We ran MACE-MPA-0 (machine-learned potential) on SnGeC3 [R3m] and found that its isotropic shear modulus μ (Hill approximation) is 52.11 GPa, its VRH Young's modulus is 140.9 GPa, its elastic constant C11 is 215.2 GPa, its elastic constant C12 is 138.2 GPa, its elastic constant C13 is 99.74 GPa and its elastic constant C33 is 334.0 GPa.
We ran MACE-MPA-0 (machine-learned potential) on Sc2YN3 [Immm] and found that its isotropic shear modulus μ (Hill approximation) is 144.2 GPa and its VRH Young's modulus is 344.6 GPa.
We ran PET-OMat-S (machine-learned potential) on HfNiSi2 [Pmma] and found that its isotropic shear modulus μ (Hill approximation) is 66.21 GPa, its VRH Young's modulus is 170.7 GPa, its Voigt-Reuss-Hill Poisson ratio ν_VRH is 0.289, its polycrystalline longitudinal elastic wave velocity vl is 5.241 km s⁻¹, its polycrystalline shear wave velocity is 2.856 km s⁻¹ and its Debye temperature derived from elastic moduli is 384.6 K.
When cinnabar-type mercury selenide is calculated with PBE+D3(BJ), the isotropic shear modulus μ (Hill approximation) is 14.32 GPa, the VRH Young's modulus is 36.77 GPa, the elastic constant C11 is 44.39 GPa, the elastic constant C12 is 13.29 GPa and the elastic constant C13 is 22.69 GPa. In the lab, HgSe (F-43m) shows a shear modulus of 14.8 GPa (isotropic average of measured elastic constants).
We ran rigid-ion Morse (force field) on CoZnO2 [P3m1] and found that its isotropic shear modulus μ (Hill approximation) is 36.15 GPa, its VRH Young's modulus is 99.44 GPa, its elastic constant C11 is 190.8 GPa, its elastic constant C12 is 123.3 GPa, its elastic constant C13 is 107.5 GPa and its elastic constant C33 is 154.2 GPa.
We ran CHGNet 0.3.0 (machine-learned potential) on Li2VNbO6 [R-3] and found that its isotropic shear modulus μ (Hill approximation) is 74.89 GPa, its VRH Young's modulus is 190.2 GPa, its elastic constant C11 is 237.8 GPa, its elastic constant C12 is 75.71 GPa, its elastic constant C13 is 98.19 GPa and its elastic constant C33 is 222.3 GPa.
When TaTiN2 [P-6] is calculated with PET-OMat-S (machine-learned potential), the isotropic shear modulus μ (Hill approximation) is 152.3 GPa, the VRH Young's modulus is 381.5 GPa, the elastic constant C11 is 440.1 GPa, the elastic constant C12 is 178.1 GPa, the elastic constant C13 is 125.9 GPa and the elastic constant C33 is 577.6 GPa.
We ran MACE-MPA-0 (machine-learned potential) on GaBiO4 [P3121] and found that its isotropic shear modulus μ (Hill approximation) is 4.90 GPa, its VRH Young's modulus is 13.77 GPa, its elastic constant C11 is 37.90 GPa, its elastic constant C12 is 22.14 GPa, its elastic constant C13 is 11.24 GPa and its elastic constant C33 is 51.80 GPa.
When HfMoN2 [P-6m2] is calculated with MACE-MPA-0 (machine-learned potential) (remark: doubtful: it relaxed to a cell whose proportions differ from the given one's by over 8%), the isotropic shear modulus μ (Hill approximation) is 84.16 GPa, the VRH Young's modulus is 222.6 GPa, the elastic constant C11 is 389.6 GPa, the elastic constant C12 is 209.1 GPa, the elastic constant C13 is 148.1 GPa and the elastic constant C33 is 215.2 GPa.
When zinc-blende CdS [F-43m] is calculated with DFT-PBE, the isotropic shear modulus μ (Hill approximation) is 17.74 GPa, the VRH Young's modulus is 47.99 GPa, the elastic constant C11 is 67.62 GPa, the elastic constant C12 is 47.73 GPa and the elastic constant C44 is 26.12 GPa. In experiments on CdS (P63mc), the Young's modulus is 45 GPa. In experiments on CdS (hexagonal, P63mc), the shear modulus is 15 GPa (293 K, polycrystal average from single-crystal data).
When ThRu2Sn2 [I4/mmm] is calculated with PET-OMat-S (machine-learned potential), the isotropic shear modulus μ (Hill approximation) is 30.93 GPa, the VRH Young's modulus is 85.81 GPa, the elastic constant C11 is 153.6 GPa, the elastic constant C12 is 133.4 GPa, the elastic constant C13 is 94.20 GPa and the elastic constant C33 is 191.2 GPa.
When beta′-AgZn is calculated with MACE-MPA-0 (machine-learned potential), the isotropic shear modulus μ (Hill approximation) is 19.88 GPa, the VRH Young's modulus is 55.44 GPa, the elastic constant C11 is 93.00 GPa, the elastic constant C12 is 84.51 GPa, the elastic constant C44 is 47.83 GPa and the total energy with respect to the P4/mmm structure is 0.00 meV atom⁻¹. In the lab, AgZn (Pm-3m) shows a C11 of 101.9 GPa (ultrasonic pulse-echo data of Matsuo 1980) and a C44 of 54.8 GPa (ultrasonic pulse-echo data of Matsuo 1980).
When ordered Ga0.75Al0.25N [P3m1] is calculated with DFT-PBEsol, the isotropic shear modulus μ (Hill approximation) is 109.6 GPa, the VRH Young's modulus is 276.2 GPa, the elastic constant C11 is 352.7 GPa, the elastic constant C12 is 130.3 GPa and the elastic constant C13 is 95.51 GPa.
When Sc2CN [R-3m] is calculated with PET-OMat-S (machine-learned potential), the isotropic shear modulus μ (Hill approximation) is 78.86 GPa, the VRH Young's modulus is 206.1 GPa, the elastic constant C11 is 265.9 GPa, the elastic constant C12 is 152.4 GPa, the elastic constant C13 is 105.0 GPa and the elastic constant C33 is 344.1 GPa.
When copper gallium oxide [P3m1] is calculated with SevenNet-0 (machine-learned potential), the isotropic shear modulus μ (Hill approximation) is 18.15 GPa, the VRH Young's modulus is 51.64 GPa, the elastic constant C11 is 146.4 GPa, the elastic constant C12 is 106.8 GPa, the elastic constant C13 is 87.06 GPa and the elastic constant C33 is 150.3 GPa.
We ran DFT-PBEsol on SrZrO3 [P4/mbm] and found that its isotropic shear modulus μ (Hill approximation) is 95.09 GPa, its VRH Young's modulus is 236.8 GPa, its total energy with respect to the Pnma structure is 19.41 meV atom⁻¹, its Voigt-Reuss-Hill Poisson ratio ν_VRH is 0.245 and its polycrystalline longitudinal elastic wave velocity vl is 7.171 km s⁻¹. Experiment gives SrZrO3 (Pnma) a Poisson's ratio of 0.25. Experiment gives SrZrO3 (perovskite, Pnma) a Young's modulus of 170 GPa.
When Pb3GeSn2 [Imm2] is calculated with SevenNet-0 (machine-learned potential) (remark: doubtful: it relaxed to a cell whose proportions differ from the given one's by over 8%), the isotropic shear modulus μ (Hill approximation) is 3.59 GPa, the VRH Young's modulus is 10.37 GPa, the Voigt-Reuss-Hill Poisson ratio ν_VRH is 0.442, the polycrystalline longitudinal elastic wave velocity vl is 2.278 km s⁻¹, the polycrystalline shear wave velocity is 0.733 km s⁻¹ and the Debye temperature derived from elastic moduli is 73.53 K.
When ScGaAl2S6 [R3] is calculated with PET-MAD-S 1.6 (machine-learned potential), the isotropic shear modulus μ (Hill approximation) is 39.18 GPa, the VRH Young's modulus is 103.2 GPa, the elastic constant C11 is 155.6 GPa, the elastic constant C12 is 72.72 GPa, the elastic constant C13 is 58.96 GPa and the elastic constant C33 is 152.9 GPa.
When WFeCo3Cu3 [P-4m2] is calculated with MACE-MPA-0 (machine-learned potential), the isotropic shear modulus μ (Hill approximation) is 82.45 GPa, the VRH Young's modulus is 214.7 GPa, the elastic constant C11 is 249.6 GPa, the elastic constant C12 is 153.2 GPa, the elastic constant C13 is 145.9 GPa and the elastic constant C33 is 238.8 GPa.
When wurtzite cadmium telluride [P63mc] (optimized starting from the Cmc2_1 phase) is calculated with DFT (LDA), the isotropic shear modulus μ (Hill approximation) is 14.78 GPa, the VRH Young's modulus is 40.06 GPa, the elastic constant C11 is 66.97 GPa, the elastic constant C12 is 38.42 GPa and the elastic constant C13 is 31.45 GPa. In the lab, CdTe (F-43m) shows a shear modulus of 14.2 GPa. In the lab, CdTe (zincblende, F-43m) shows a Young's modulus of 37 GPa.
We ran MACE-MPA-0 (machine-learned potential) on Ga6N5P [Cm] and found that its isotropic shear modulus μ (Hill approximation) is 67.62 GPa, its VRH Young's modulus is 168.4 GPa, its Voigt-Reuss-Hill Poisson ratio ν_VRH is 0.245, its empirical-model Hv is 10.21 GPa, its polycrystalline longitudinal elastic wave velocity vl is 6.033 km s⁻¹ and its polycrystalline shear wave velocity is 3.504 km s⁻¹.
When wurtzite ZnTe [P63mc] is calculated with PBEsol+D3, the isotropic shear modulus μ (Hill approximation) is 21.46 GPa, the VRH Young's modulus is 57.41 GPa, the elastic constant C11 is 92.03 GPa, the elastic constant C12 is 49.12 GPa and the elastic constant C13 is 36.62 GPa. Experimentally, ZnTe (F-43m) has a shear modulus of 23.5 GPa and a Young's modulus of 61 GPa (literature aggregate value).
When Li4SrSe2Br2 [P4/mmm] is calculated with SevenNet-0+D3(BJ) (machine-learned potential), the isotropic shear modulus μ (Hill approximation) is 11.97 GPa, the VRH Young's modulus is 31.40 GPa, the elastic constant C11 is 51.05 GPa, the elastic constant C12 is 22.07 GPa, the elastic constant C13 is 17.87 GPa and the elastic constant C33 is 36.93 GPa.
We ran MACE-MPA-0 (machine-learned potential) on Zr4Ti3N7 [C2/m] and found that its isotropic shear modulus μ (Hill approximation) is 127.2 GPa and its VRH Young's modulus is 326.3 GPa.
When PbNi3SnS2 [R-3m] is calculated with SevenNet-l3i5 (machine-learned potential), the isotropic shear modulus μ (Hill approximation) is 19.92 GPa, the VRH Young's modulus is 53.69 GPa, the elastic constant C11 is 99.05 GPa, the elastic constant C12 is 55.38 GPa, the elastic constant C13 is 49.80 GPa and the elastic constant C33 is 55.97 GPa.
When Ir3In [Pm-3m] is calculated with MACE-MPA-0 (machine-learned potential), the isotropic shear modulus μ (Hill approximation) is 98.55 GPa, the VRH Young's modulus is 261.1 GPa, the elastic constant C11 is 334.3 GPa, the elastic constant C12 is 204.8 GPa, the elastic constant C44 is 130.6 GPa and the Voigt-Reuss-Hill Poisson ratio ν_VRH is 0.325.
When ordered Sc0.4In0.2Al0.4N [R-3m] is calculated with PET-OMat-S+D3(BJ) (machine-learned potential), the isotropic shear modulus μ (Hill approximation) is 146.4 GPa, the VRH Young's modulus is 356.5 GPa, the elastic constant C11 is 426.0 GPa, the elastic constant C12 is 129.1 GPa, the elastic constant C13 is 83.51 GPa and the elastic constant C33 is 448.8 GPa.
When wurtzite cadmium selenide is calculated with PBE+D3, the isotropic shear modulus μ (Hill approximation) is 11.51 GPa, the VRH Young's modulus is 32.12 GPa, the elastic constant C11 is 67.30 GPa, the elastic constant C12 is 46.44 GPa and the elastic constant C13 is 38.93 GPa. When CdSe (P63mc) is measured, the shear modulus is 15 GPa (polycrystal, 298 K), the Young's modulus is 42.17 GPa (polycrystal, 295 K, from pulse-echo speeds of sound), the C11 is 74.6 GPa (hexagonal, 298 K, ultrasound), the C12 is 45.2 GPa (single crystal, 298 K) and the C13 is 39.3 GPa (hexagonal, point group 6mm, single crystal).
When ordered Sn0.125Si0.875 [P-43m] is calculated with PET-OMat-S (machine-learned potential), the isotropic shear modulus μ (Hill approximation) is 50.80 GPa, the VRH Young's modulus is 125.3 GPa, the elastic constant C11 is 128.8 GPa, the elastic constant C12 is 53.11 GPa, the elastic constant C44 is 61.89 GPa and the Voigt-Reuss-Hill Poisson ratio ν_VRH is 0.233.
We ran DFT-PBE on Pb3CdSeTe3 [Pmmm] (remark: doubtful) and found that its isotropic shear modulus μ (Hill approximation) is 23.70 GPa, its VRH Young's modulus is 60.20 GPa, its Voigt-Reuss-Hill Poisson ratio ν_VRH is 0.270, its polycrystalline longitudinal elastic wave velocity vl is 3.149 km s⁻¹, its polycrystalline shear wave velocity is 1.768 km s⁻¹ and its Debye temperature derived from elastic moduli is 183.1 K.
When Bh CoPt [P-6m2] is calculated with EAM (force field), the isotropic shear modulus μ (Hill approximation) is 59.59 GPa, the VRH Young's modulus is 165.2 GPa, the elastic constant C11 is 336.4 GPa, the elastic constant C12 is 225.5 GPa, the elastic constant C13 is 187.7 GPa and the elastic constant C33 is 311.5 GPa. Experiment gives CoPt (phase not stated) a Young's modulus of 196.13 GPa (tempered after quenching, partly ordered).
When YZr2Ni3Al3 [Cm] is calculated with PET-OMat-S (machine-learned potential), the isotropic shear modulus μ (Hill approximation) is 50.85 GPa, the VRH Young's modulus is 132.9 GPa, the maximum phonon frequency at Γ (simulation cell) is 335.7 cm^-1 and the total-energy difference E − E(ordered Amm2) is -5.705 meV atom⁻¹.